DFT results

Formula	Symmetry	System	experiment	Theory	Remark	Result
chalcopyrite-type Sb₂SnZn	-	-	-	r2SCAN+SOC	doubtful: it includes the strain energy of another functional's geometry	E_form -0.1 eV per atom
ScTe2	Immm	+0.5% uniaxial strain along [010]	-	SevenNet-l3i5 (machine-learned potential)	-	E_strained − E_unstrained 0.221 meV/atom; longitudinal stress in uniaxial tension (+) or compression (−) 0.512 GPa
orthorhombic ClCs₂CuI₅Mn	Fmm2	moments aligned ↑↑↓	-	PBEsol+U	-	net spin moment 0.1 μB per atom
tetragonal Co₄CuMnSn₂	P4/mmm	+1.5% biaxial strain parallel to (001)	-	HISS	doubtful: it relaxed to a cell whose proportions differ from the given one's by over 8%	DOS within ~0.4 eV of E_F 0.256 states/eV per atom; spin polarization ratio near the Fermi energy -21.50 %; maximum site-projected spin moment 4.216 Bohr magnetons; E_strained − E_unstrained 2.550 meV/atom; mean in-plane normal stress in the tension-positive convention 1.693 GPa
orthorhombic F₅KMg₂	Immm	constrained to the KCd₂F₅ lattice	-	r2SCAN	-	m_e* 0.53 mₑ
rhombohedral GdOSi	R3̄m	-	-	MACE-MPA-0 (machine-learned potential)	without LO-TO splitting	top zone-centre optical mode 418 cm-1
tetragonal Ag₃Ba₂Se₂Te₂	I4/mmm	-	-	PET-MAD-S 1.6 (machine-learned potential)	-	frequency of the lowest Γ-point optical mode (negative values denote imaginary frequencies) -63.35 cm-1
tetragonal As₂CaZn₂	P4/nmm	-	-	vdW-DF3-opt2	doubtful	DOS within ~0.2 eV of E_F 0.264 states/eV per atom
Pt5GaAs	P4/mmm	-	-	r2SCAN	doubtful: two programs disagree under PBEsol	refractive index n (λ = 193 nm) 2.023
monoclinic Au₂InPd₇Sn₂	Cm	constrained to the Au₂AgPd₇Sn₂ lattice	-	HSE06	-	calculated bandgap 0.0 eV
hexagonal BP	P6₃/mmc	-1.5% biaxial strain parallel to (0001)	unstrained BP (sphalerite, F-43m): density 2.9 g/cm³ (low-temperature form)	r2SCAN+rVV10	-	length of lattice vector a 3.151 Å; c-axis lattice parameter 7.899 Å; density 2.043 g/cm³; ⟨d_NN⟩ 1.819 Å; shortest bond length from P to its first coordination sphere 1.819 Å; longest center-to-vertex distance in the P coordination polyhedron 1.819 Å
trigonal Hf₂W₇	P3̄m1	-	-	PBEsol	-	volume 16 Å³ per atom
tetragonal Cr₂LaSi₂	I4/mmm	uniaxial [110] strain of +1.6%, laterally clamped	-	PBEsol	-	DOS within ~0.2 eV of E_F 0.536 states/eV per atom; maximum site-projected spin moment 2.296 Bohr magnetons; E_strained − E_unstrained 2.574 meV/atom; longitudinal stress in uniaxial tension (+) or compression (−) 2.973 GPa
trigonal Cl₆SnZn	P312	-	-	PBEsol	-	density 3.718 g/cm³; ⟨d_NN⟩ 2.465 Å; length of lattice vector a 6.047 Å; c-axis lattice parameter 5.597 Å; mean distance d_avg of the 6 nearest atoms from the Zn site 2.465 Å
hexagonal CHF₃	P6₃	3 GPa	-	SCAN	doubtful	m_h* (harmonic average over directions) 7.123 mₑ
tetragonal Si₂W₃	P4/mbm	-1% biaxial strain parallel to (001)	-	r2SCAN	-	E_strained − E_unstrained 3.335 meV/atom; mean in-plane normal stress in the tension-positive convention -3.788 GPa
rhombohedral COS	R3m	-	COS (R3m): highest zone-centre phonon 2004 cm⁻¹ (film, 65 K, infrared transmission at normal incidence)	r2SCAN+D3(BJ)	without LO-TO splitting	top zone-centre optical mode 2055 cm-1
orthorhombic AlFe₁₀Ga₅	Immm	-	-	WC	-	DOS within ~0.4 eV of E_F 0.837 states/eV per atom; spin polarization ratio near the Fermi energy -53.50 %; maximum site-projected spin moment 2.114 Bohr magnetons
hexagonal HfSi	P6₃/mmc	-	-	PBEsol	-	DOS within ~0.2 eV of E_F 0.174 states/eV per atom; average v_F 4.403 10⁵ m/s; VRH shear modulus G 18.80 GPa; E_Hill 52.91 GPa; total-energy difference E − E_Pnma 770.3 meV/atom; polycrystalline Poisson's ratio ν (Hill average) 0.407
tetragonal AlCuNi₂	P4/mmm	-	-	HSE06	-	volume 11 Å³ per atom
Ti2NbMoS8	Pmm2	-	-	r2SCAN+rVV10	-	longest center-to-vertex distance in the S coordination polyhedron 2.480 Å
cubic Ba₂HfMoO₆	Fm3̄m	-	-	AM05	-	DOS within ~0.2 eV of E_F 0.443 states/eV per atom
hexagonal AsBa	P6₃/mmc	-	-	SCAN	doubtful: it includes the strain energy of another functional's geometry	E_form -1.2 eV per atom
orthorhombic B₄Nb₃	Immm	-	-	r2SCAN	-	E_form -0.8 eV per atom
tetragonal Ag₃Ir₄	I4/mmm	-	-	PBEsol	-	length of lattice vector a 2.738 Å; c-axis lattice parameter 28.35 Å; density 17.07 g/cm³; ⟨d_NN⟩ 2.663 Å
hexagonal GeNiY	P6₃/mmc	constrained to the LaNiGe lattice	-	PBEsol	-	net spin moment 0.0 μB per atom
tetragonal Pd₃Si₄Y₂Zn	P4̄m2	-	-	vdW-DF3-opt1	-	E_form -0.8 eV per atom
orthorhombic O₈U₃	Cmmm	relaxed from Cmmm	-	r2SCAN	-	net spin moment 0.2 μB per atom
CuAgC8P6	Cm	-	-	LDA	doubtful: it includes the strain energy of another functional's geometry	E_form 1.2 eV per atom
B2 AsLa	-	-	AsLa (Fm-3m): volume 28.72 Å³/atom (diffraction)	r2SCAN	-	volume 26 Å³ per atom
triclinic C₄H₈N₂O₂Se	P1̄	-	-	DD-r2SCANH	-	calculated lowest direct band-gap energy E_dir 5.027 eV
CsNa2Bi	R-3m	-	-	PET-OMat-S (machine-learned potential)	without LO-TO splitting	top zone-centre optical mode 164 cm-1